Q: What does HSE06 give for CaPbZrTiO6 in Aem2 (remark: doubtful: it includes the strain energy of another functional's geometry)?
A: The energy relative to the ordered Pm structure is 4.757 meV/atom.

Q: What does r2SCAN give for alpha-molybdenum monoboride (-3.6% equibiaxial strain in (110))?
A: The V/N is 9.8 Å3/atom.
When unstrained MoB (I41/amd) is measured, the volume is 10.23 Å³/atom (diffraction).